Computed values

| Formula | Symmetry | System | experiment | Functional | Remark | Result |
|---|---|---|---|---|---|---|
| InAuRa2O4 | P4/mmm | +1.5% equibiaxial strain in (110) | - | GGA-PBEsol | without LO-TO splitting | highest zone-center phonon frequency 605 cm-1 |
| NiFe2Ti3 | P4/mmm | - | - | vdW-DF2 | - | density of states within about 0.4 eV of the Fermi level 0.990 states/eV per atom |
| brookite (TiO2) | - | +0.8% [001] uniaxial strain | unstrained TiO2 (Pbca): volume = 10.72 Å³/atom (diffraction) | Buckingham (force field) | - | volume 10.6 Å³/atom |
| ZnGeP2 | Pna21 | - | ZnGeP2 (I-42d): refractive index = 3.14 (at 2300 nm); ZnGeP2 (chalcopyrite, I-42d): electronic permittivity = 10.07 | GGA-PBEsol | doubtful | mean electronic relative permittivity 11.76; long-wavelength refractive index (mean over directions) 3.429 |